DFT results

crystal  space group  case  observed  functional  remark  result
Ca2Ge7O16  P-4b2  start: r²SCAN  optical gap = 5.5 eV (powder, diffuse reflectance)  G0W0 from r²SCAN  -  least direct gap by G0W0 from r2SCAN 6.03 eV; excess of the least direct gap over the band gap by G0W0 from r2SCAN 0.04 eV
CaO8V3  C2/m  (101) slab  -  r²SCAN+U  -  surface energy 0.5 J/m²
LaYBi  P4/nmm  -  -  r²SCAN  -  density 7.35 g/cm³; energy above competing phases 21 meV/atom; cohesive energy 4.30 eV/atom; states at Fermi level 0.71 per eV per atom
ordered ZnSe0.8S0.2  I-4  -  ZnSe0.8S0.2 (P63mc): band gap = 2.84 eV (nanostructure, UV-vis absorption edge)  HSE  -  calculated least direct gap 2.58 eV; calculated band gap with spin-orbit coupling 2.46 eV
Pd8Sb4Tm3  Fm-3m  -  -  r²SCAN  −0.60 eV on another face  adsorption energy of O less that of CO by r2SCAN 1.058 eV
pyrite-type N2Sn  -  (320) slab  -  r²SCAN  -  surface energy 1.8 J/m²
CdCe2Sb4  P-4m2  -  -  r²SCAN+rVV10  -  net magnetic moment 0.0 μB per atom
Sb5Sc6Te  C2/m  -  -  r²SCAN+rVV10  -  bulk modulus 72 GPa
FeSbO4 (iron antimonate)  I41md  -  -  r²SCAN+U  -  bulk modulus 206 GPa
Sc2Co  I4/mcm  -  -  r²SCAN  -  density 4.40 g/cm³; energy above competing phases 63 meV/atom; states at Fermi level 0.97 per eV per atom
Ag4GaMg3  R-3m  -  -  r²SCAN  -  density 6.82 g/cm³; energy above competing phases 8 meV/atom; cohesive energy 2.59 eV/atom; states at Fermi level 0.24 per eV per atom
ZnTiN2  Pna21  -  -  r²SCAN  -  density 4.90 g/cm³; energy above competing phases -57 meV/atom; cohesive energy 4.99 eV/atom
CuLuO3  Pnma  (110) slab  -  r²SCAN  -  surface energy 1.6 J/m²
WMo3  Fm-3m  (210) surface  -  DFT-LDA  -  surface energy 3.7 J/m²
C15 GdRh2  -  (311) slab  -  r²SCAN  -  work function 3.8 eV
ordered Ga0.5Al0.5N  Pmc21  -  -  r²SCAN  -  bulk modulus 204 GPa
CaGa2Ni  Cmcm  (041) slab, no spin  -  r²SCAN  -  surface energy 1.0 J/m²
Y2SiS  Cmcm  neutral S vacancy  -  r²SCAN  -  change of the net moment by a vacancy 0.00 μB
Pd2Rh3  R-3m  -  -  r²SCAN+rVV10  -  bulk modulus 249 GPa
Ba3SrZr4O12  I4/mmm  -  -  r²SCAN+rVV10  -  formation energy -3.7 eV per atom
La3Ga5HfO14  P321  -  -  PBEsol ΔSCF, scaled to measurement  -  estimated energy of Ce³⁺'s lowest 4f-5d absorption 3.57 eV
Ba3NTl  C2/m  -  -  r²SCAN  -  formation energy -0.6 eV per atom
AlHf3N  Cmcm  (010) slab  -  r²SCAN  -  work function 4.7 eV
Rh2Sb  Pnma  -  -  r²SCAN  -  energy of the cheapest swap of two unlike atoms 3.25 eV
CoNbSi  Pnma  -  -  r²SCAN  -  mean energy of a set of vacancies 2.83 eV
Al2GaP3  Cc  -  -  DD-RSH-CAM with spin-orbit coupling  -  calculated band gap 2.4 eV
AgAlV  P4/nmm  -  -  GGA-PBEsol  -  density 6.92 g/cm³; energy above competing phases -15 meV/atom; states at Fermi level 0.43 per eV per atom
rhombohedral bismuth(III) selenide  R-3m  -  volume = 28.38 Å³/atom (diffraction)  SCAN  -  volume 30 Å³ per atom
Mo3NPdPt  P213  -  -  r²SCAN  -  bulk modulus 299 GPa
kagome-staircase cobalt orthovanadate  -  -  -  r²SCAN  -  formation energy -2.0 eV per atom
Cs2GeO2Se  P21/c  -  -  HSE  -  calculated band gap 3.9 eV
S2Sb3Te  P-3m1  -  -  r²SCAN+D4  -  formation energy -0.2 eV per atom